DFT results

PBEsol predicts that SiO2 in Ia-3d (+1.5% biaxial strain in the (111) plane) (remark: without LO-TO splitting) has a highest phonon wavenumber at q = 0 (without LO–TO splitting) of 1181 1/cm. As measured, unstrained SiO2 (rutile (stishovite), P42/mnm) has a highest zone-centre phonon of 967 cm⁻¹ (Raman scattering).